HSE06+D3(BJ) predicts that Nb3S5Se [P3m1, trigonal] (on the lattice of Re3S5Se) has an electronic DOS in a window of about ±0.2 eV centered on the Fermi energy of 0.589 states/eV per atom. rMS-RPBEl gives Mg2LaTaO6 [R-3] an E_onset (α = 10 μm⁻¹) of 4.620 eV, a reflectance at 589 nm of 12.89 %, an index of refraction at 589 nm of 2.121, an imaginary part of the refractive index at 589 nm of 0.000, an index of refraction at 193 nm of 2.066 and an imaginary part of the refractive index at 193 nm of 1.069. r2SCAN+D3(BJ) gives RbTaI6 [C2/m, monoclinic] a volume of 42.5 Å3/atom. r2SCAN meta-GGA gives YAgSe2 [P-421m, tetragonal] an elastic modulus C13 of 43.49 GPa, an elastic modulus C33 of 82.17 GPa, an elastic modulus C44 of 29.01 GPa, a Poisson's ratio from the Hill-averaged bulk and shear moduli of 0.294, a polycrystalline longitudinal sound velocity of 4.017 km s⁻¹ and a polycrystalline shear wave velocity of 2.171 km s⁻¹. r2SCAN+D3(BJ) gives HfPt2Se3Te3 [P31m, trigonal] an electron effective mass m* of 0.54 m0. PET-MAD-S 1.6 (machine-learned potential) predicts that Mo2GaC MAX phase [P63/mmc] (-0.75% uniaxial strain along [11-20]) has a total energy per atom referenced to zero strain of 0.442 meV atom⁻¹ and a uniaxial tensile stress (negative in compression) of -1.365 GPa. BEEF-vdW predicts that CaMnWO6 [P312] has a direction-averaged hole mass mh (harmonic mean) of 2.072 m0 and a maximum site-projected spin moment of 2.768 Bohr magnetons. MACE-MPA-0 (machine-learned potential) predicts that C3H9Br2IO [C2/c, monoclinic] has a volume of 16.5 Å3/atom. DFT (PBEsol) predicts that In3AuAl3Ge2 [P-62m] (remark: doubtful) has an electronic DOS in a window of about ±0.2 eV centered on the Fermi energy of 0.357 states/eV per atom. r2SCAN meta-GGA gives WTiTa2O8 [Cm, monoclinic] an electronic DOS in a window of about ±0.4 eV centered on the Fermi energy of 0.192 states/eV per atom. rVV10 gives beta-acetonitrile (C2H3N) [Cmc21, orthorhombic] (at 4 GPa) a volume of 7.9 Å3/atom. When C2H3N (Cmc21) at ambient pressure is measured, the volume is 10.74 Å³/atom (206 K, diffraction). DFT (PBEsol) gives Ta3MoC4 [R-3m, rhombohedral] (remark: without LO-TO splitting) an ω_max(Γ) of 690 1/cm. BLYP predicts that RbNaCdTe2 [P2/c, monoclinic] (remark: doubtful: it includes the strain energy of another functional's geometry) has a configurational energy (I-4m2 ordering taken as zero) of -2.216 meV atom⁻¹. r2SCAN meta-GGA gives HfCuGa [Pnma] an electronic DOS in a window of about ±0.4 eV centered on the Fermi energy of 0.569 states/eV per atom. optB86b-vdW gives Ti2PtCuAl2 [P-6m2, hexagonal] (-0.8% uniaxial strain along [1-100]) a calculated electronic band gap of 0.00 eV. DFT (PBEsol) predicts that La3TaS7 [Cmcm, orthorhombic] (+3% biaxial strain in the (001) plane) has a total energy per atom referenced to zero strain of 17.02 meV atom⁻¹ and a ⟨σ∥⟩ (tension positive) of 3.983 GPa.